The (001) surface of BaCu6As2 (space group P4/mmm) was studied in DFT (PBEsol), where its specific surface energy equals 0.63 J m⁻².
Experiment gives Na2SeO4 (Fddd) a volume of 13.94 Å³/atom (diffraction). Na2SeO4 (space group Fddd) was studied in r²SCAN+rVV10, where its atomic volume equals 13.5 Å^3/atom.
The (100) facet of ZnTl2GeTe4 (space group I-42m) was studied in r²SCAN+rVV10, where its specific surface energy equals 0.33 J m⁻².
Al2NiCo (space group P4/mmm) was studied in DFT (r2SCAN), where its ρ equals 6.14 g/cm³, its E_hull (compound itself excluded from the hull) equals -1 meV/atom, its cohesive energy per atom equals 4.75 eV atom⁻¹ and its density of states at the Fermi level equals 0.33 per eV per atom.
Within G0W0 with spin-orbit coupling, BaP2 (space group P21/c) is found to have a calculated Eg of 1.32 eV.
Within evGW0 from r²SCAN, AlIn3As4 (space group P-43m) is found to have an evGW0 direct band gap of 1.16 eV.
The (211) facet of B2 AlSc (space group Pm-3m) was studied in r²SCAN+rVV10, where its specific surface energy equals 1.66 J m⁻².
As measured, SrCd2P2 (P-3m1) has a band gap of 1.29 eV (a direct gap, at 298 K, by photoluminescence, on a powder). SrCd2P2 (space group P-3m1) was studied in hybrid DFT (HSE06), where its calculated Eg equals 1.48 eV.